DFT results

r²SCAN run on orthorhombic Ga1 Rh1 Ta1 (Pnma) finished: electronic density of states near the Fermi level (within about 0.4 eV) = 0.553 states/eV per atom
PET-OMat-S (machine-learned potential) run on orthorhombic Co3 Mn2 Pd1 (Amm2) finished: formation energy = 0.08 eV per atom
MACE-MPA-0 (machine-learned potential) run on cubic Al1 Ir1 Mg1 Zr1 (F-43m) finished: incompressibility = 158 GPa
r²SCAN run on orthorhombic Mn2B (dimanganese boride) (Fddd), -1.5% (100) biaxial strain finished: electronic density of states near the Fermi level (within about 0.4 eV) = 0.891 states/eV per atom, strain energy per atom = 8.892 meV per atom, mean in-plane stress σ_∥ (positive = tensile) = -11.34 GPa
GGA-PBEsol run on trigonal C1 Gd2 N2 O2 (P-3m1), using the Ho2CN2O2 cell parameters finished: average nearest-neighbor distance ⟨d_NN⟩ = 1.795 Å, average Gd-site bond length (7 nearest neighbors) = 2.358 Å
CHGNet 0.3.0 (machine-learned potential) run on Y3GaO6 (R3) finished: C44 = 39.29 GPa, Poisson's ratio (Voigt–Reuss–Hill average) = 0.356, polycrystalline longitudinal elastic wave velocity v_l = 6.010 km/s, transverse wave speed c_T in a polycrystalline solid = 2.838 km/s, Debye temperature from elastic wave velocities = 399.2 K
GGA-PBEsol run on willemite-type zinc orthogermanate, uniaxial strain ∥ [0001]: -1% (remark: without LO-TO splitting) finished: ω_max(Γ) = 773 cm^-1; vs experiment: unstrained Zn2GeO4 (R-3): highest zone-centre phonon = 802 cm⁻¹ (micro-Raman)
HSE06 run on tetragonal Ga2 Ti1 Zn1 (P4/mmm), using the MgTiGa2 cell parameters finished: electronic density of states near the Fermi level (within about 0.2 eV) = 0.248 states/eV per atom, Fermi-surface average of v_F = 7.967 10⁵ m/s, Voigt–Reuss–Hill shear modulus = 54.42 GPa, Young's modulus (Voigt–Reuss–Hill average) = 132.4 GPa, C11 = 158.7 GPa, C12 = 27.04 GPa
GGA-PBEsol run on PtCoNi6 (Pmm2) finished: calculated E_g = 0.00 eV
HSE06 run on rhombohedral Ag2 Mg4 Pd1 (R-3m) finished: C33 = 96.18 GPa, C44 = 28.96 GPa, Poisson's ratio (Voigt–Reuss–Hill average) = 0.294, polycrystalline longitudinal elastic wave velocity v_l = 4.328 km/s, transverse wave speed c_T in a polycrystalline solid = 2.339 km/s, Debye temperature from elastic wave velocities = 289.1 K
GGA-PBEsol run on tetragonal Al2 Co1 Hf2 Ir2 Ni1 (P-4m2), uniaxial strain ∥ [100]: +2% finished: magnetic moment per atom = 0.13 μB/atom
mBEEF run on rhombohedral Cd1 O4 U1 (R-3m) finished: volume per atom = 12.7 Å^3/atom; vs experiment: Cd1 O4 U1 (Cmmm): volume = 14.09 Å³/atom (diffraction)